{"compound": "cubic perovskite KZnF3", "system": "-2.4% uniaxial strain parallel to [001]", "experiment": "unstrained KZnF3 (Pm-3m): volume 13.29 Å³/atom (diffraction)", "method": "PBE", "volume [Å³ per atom]": 13.9}
{"compound": "In4CN3", "space_group": "Pm-3m", "method": "MACE-MPA-0 (machine-learned potential)", "volume [Å³ per atom]": 13.0}
{"compound": "orthorhombic tridymite (SiO2)", "space_group": "C2221", "system": "+2% biaxial strain in the (001) plane", "experiment": "unstrained SiO2 (C2221): volume 15.08 Å³/atom (diffraction)", "method": "BKS (force field)", "volume [Å³ per atom]": 15.5}
{"compound": "lutetium aluminum titanium oxide LuAlTiO5", "space_group": "Amm2", "system": "under 6 GPa pressure", "method": "AM05", "volume [Å³ per atom]": 11.8}
{"compound": "tetragonal ZrO2", "experiment": "volume 11.16 Å³/atom (diffraction)", "method": "LDA", "volume [Å³ per atom]": 10.8}
{"compound": "CSi3", "space_group": "P-4m2", "method": "LDA", "volume [Å³ per atom]": 14.5}
{"compound": "Hf3Nb3Al2C4", "space_group": "P3m1", "system": "at 8 GPa", "method": "PBEsol", "volume [Å³ per atom]": 13.5}
{"compound": "yttrium scandium indium nitride YSc6InN8", "space_group": "C2/m", "system": "(001) biaxial strain, ε = +1.5%", "method": "PET-OMAD-S (machine-learned potential)", "volume [Å³ per atom]": 12.0}